When Pd₄AuAgSn₄ in Pm is calculated with LDA, the volume is 18.6 Å³/atom.
We ran PBE+U on Zn₂HfSiO₆ in R3 and found that its volume is 10.3 Å³/atom.
When ordered WS₀.₇₅Se₁.₂₅ in P3m1 (+2% isotropic strain within the (0001) plane) is calculated with GFN1-xTB (tight binding), the volume is 18.7 Å³/atom.
When Ru₂PtAgAl in I4mm is calculated with PBEsol, the volume is 14.3 Å³/atom.
When Sr2SnTiO6 in Pmm2 is calculated with MACE-MPA-0 (machine-learned potential), the volume is 13.1 Å³/atom.
Experimentally, LaBa2NbO6 (C2/m) has a volume of 16.10 Å³/atom (diffraction). When LaBa₂NbO₆ in P4/mmm is calculated with SevenNet-0 (machine-learned potential), the volume is 17.0 Å³/atom.
We ran MACE-MPA-0 (machine-learned potential) on TcO2 in I41/amd and found that its volume is 12.5 Å³/atom.
When CoAg in P-6m2 is calculated with optB86b-vdW, the volume is 14.1 Å³/atom.
We ran revPBE on CsNaF2 in R-3m (+0.5% biaxial strain in the (0001) plane) and found that its volume is 21.8 Å³/atom.
We ran PBEsol on ordered Hf₀.₅Ti₀.₅O₂ in P4̄2₁m and found that its volume is 11.3 Å³/atom.
We ran SevenNet-l3i5 (machine-learned potential) on Pb₂ZrSnO₆ in I4mm and found that its volume is 14.7 Å³/atom.
We ran MACE-MPA-0+D3(BJ) (machine-learned potential) on InGa₃Se₃S in P3m1 (at a pressure of 4.5 GPa) and found that its volume is 22.3 Å³/atom.
Experimentally, AuZn (Pm-3m) at ambient pressure has a volume of 15.58 Å³/atom (diffraction). We ran PET-MAD-S 1.6 (machine-learned potential) on B2 AuZn in Pm3̄m (at a pressure of 10 GPa) and found that its volume is 14.5 Å³/atom.
When PdAuSn₄Sb₄ in C222 (-1.2% uniaxial strain parallel to [010]) is calculated with MACE-MPA-0 (machine-learned potential), the volume is 26.1 Å³/atom.
We ran PBE on Hf₂AgCd in P4mm (+1.5% isotropic strain within the (001) plane) and found that its volume is 21.1 Å³/atom.
When Co₂Cu in I4/mmm is calculated with MACE-MPA-0 (machine-learned potential), the volume is 11.3 Å³/atom.
When TiWN in Cm (-0.75% biaxial strain in the (001) plane) is calculated with PET-OMAD-S (machine-learned potential), the volume is 11.8 Å³/atom.
We ran r²SCAN+D3(BJ) on WMo₃S₄Se₄ in P3m1 and found that its volume is 19.1 Å³/atom.
Experimentally, MoN (P63mc) at ambient pressure has a volume of 10.01 Å³/atom (diffraction). When NiAs-type MoN in P63/mmc (at 7.5 GPa) is calculated with PET-OMat-S (machine-learned potential), the volume is 9.8 Å³/atom.
When NaLiNb₂O₆ in R3 (+2% isotropic strain within the (112̄0) plane) is calculated with PBEsol, the volume is 11.7 Å³/atom.
We ran PBE on HfTaNbC3 in P-3m1 (P-3m1 order with 33% unlike pairs) and found that its volume is 11.6 Å³/atom.
When PtCu₄Al₅ in C2/m is calculated with PET-OMat-S (machine-learned potential), the volume is 14.4 Å³/atom.
In the lab, Si (Fd-3m) shows a volume of 20.02 Å³/atom (300 K, diffraction). We ran PBEsol on open-framework Si (Si24) and found that its volume is 21.6 Å³/atom.
We ran PBE on Cr₃Au₄Cu₆ in P6₃/mmc and found that its volume is 14.3 Å³/atom.
We ran MACE-MPA-0 (machine-learned potential) on La₂LuNbO₇ in Ama2 and found that its volume is 14.5 Å³/atom.
When Na₃CaYSe₄ in P4̄3m is calculated with PBE, the volume is 31.4 Å³/atom.
We ran PET-OMat-S+D3(BJ) (machine-learned potential) on Bi₃TeSe₂ in P3̄m1 and found that its volume is 30.7 Å³/atom.
We ran MACE-MPA-0 (machine-learned potential) on BaTi2HfO6 in R32 (at 6 GPa) and found that its volume is 11.9 Å³/atom.
We ran PET-OMat-S (machine-learned potential) on ScInAl₂N₄ in Pm and found that its volume is 12.7 Å³/atom.
When Sc₂InGaSe₆ in R3 (+3% isotropic strain within the (0001) plane) is calculated with PBEsol, the volume is 24.2 Å³/atom.
In the lab, LaCu2 (P6/mmm) at ambient pressure shows a volume of 20.81 Å³/atom (diffraction). When LaCu₂ in P6/mmm (at a pressure of 1 GPa) is calculated with PBE, the volume is 20.7 Å³/atom.
When InAgO in P4/mmm is calculated with LDA, the volume is 16.3 Å³/atom.